Calculated properties

[HSE06] LiCa2PSe (P4/mmm), -4.5% biaxial strain in the (001) plane, other dimensions held: calculated lowest direct bandgap = 2.091 eV
[r2SCAN+D3(BJ)] SrAlGaB₂O₇ (R3), (0001) in-plane biaxial strain of -3%: calculated lowest direct bandgap = 4.988 eV
[HSE12s] ordered Zn₀.₂₅Hg₀.₇₅Te (Amm2): calculated lowest direct bandgap = 0.477 eV
[r²SCAN] Na₂HfSeO₆ (R-3), in the unit cell of Na₂HfTeO₆: calculated lowest direct bandgap = 1.928 eV
[r2SCANh] TlBiS₂ (R-3m), external pressure of 2 GPa: calculated lowest direct bandgap = 0.918 eV [expt.: TlBiS2 (R-3m) at ambient pressure: band gap = 0.4 eV]
[r²SCAN] SbNO (P3₂): calculated lowest direct bandgap = 1.563 eV
[HSE06] Li₃TaO₄ (C2/m), (001) in-plane biaxial strain of -2%: calculated lowest direct bandgap = 3.904 eV [expt.: unstrained Li3TaO4 (alloy, Fm-3m): smallest direct gap = 4.95 eV (diffuse reflectance)]
[r²SCAN] Sr2Sc2O5 (C2/m), at 10 GPa: calculated lowest direct bandgap = 3.917 eV